Computed values

When WMoSSe3 [P3m1] (+1% uniaxial strain along [11-20]) is calculated with PBE+D3(BJ), the a is 3.250 Å, the lattice constant c is 12.56 Å, the density is 7.882 g/cc, the ⟨d$_{NN}$⟩ is 2.488 Å, the minimum first-shell coordination distance d$_{min}$ of S is 2.410 Å and the first-shell S bond distance (max.) is 2.418 Å.
We ran PBEsol on NaScF$_4$ (sodium tetrafluoroscandate) [P-6] (-1% biaxial strain in the (11-20) plane) and found that its average volume per atom is 10.5 Å^3/atom. Experimentally, unstrained NaScF4 (P31) has a volume of 12.50 Å³/atom (293 K, diffraction).
When Si$_7$C [P-43m] is calculated with r2SCAN (remark: doubtful: it includes the strain energy of another functional's geometry), the E$_f$ is 0.18 eV atom⁻¹.
We ran PBEsol on ZrMoO$_2$ (zirconium molybdenum oxide) [P-6] and found that its density of states within about 0.4 eV of the Fermi energy is 0.661 states/eV per atom.